| Crystal | Symmetry | Case | Method | Volume [Å³ per atom] | lab value |
|---|---|---|---|---|---|
| monoclinic Li<sub>2</sub>HfO<sub>3</sub> (lithium hafnate) | C2/m | (001) in-plane biaxial strain of +2% | DFT (PBEsol) | 11 | - |
| tetragonal strontium dicarbide | - | under uniaxial strain of +1.5% in the [110] direction | DFT (PBEsol) | 19 | unstrained SrC2 (I4/mmm): volume = 19.09 Å³/atom (diffraction) |
| B2 nickel monoaluminide | - | external pressure of 4 GPa | DFT (PBEsol) | 11 | NiAl (Pm-3m) at ambient pressure: volume = 11.96 Å³/atom (diffraction) |
| orthorhombic Nb<sub>2</sub>O<sub>5</sub> (niobia) | Pmmn | - | DFT (PBEsol) | 14 | Nb2O5 (C2/c): volume = 11.91 Å³/atom (diffraction) |
| monoclinic AgCl<sub>4</sub>In | C2/m | (100) in-plane biaxial strain of -1.5% | DFT-LDA | 23 | - |
| Ta2NbMo2C5 | I4/mmm | - | DFT (PBE) | 11 | - |
| tetragonal ordered CdSe<sub>0.4</sub>Te<sub>0.6</sub> | I-4m2 | - | PET-OMat-S (machine-learned potential) | 34 | - |
| orthorhombic N<sub>6</sub>Nb<sub>2</sub>Ti<sub>3</sub>W | Cmmm | - | DFT (PBEsol) | 10 | - |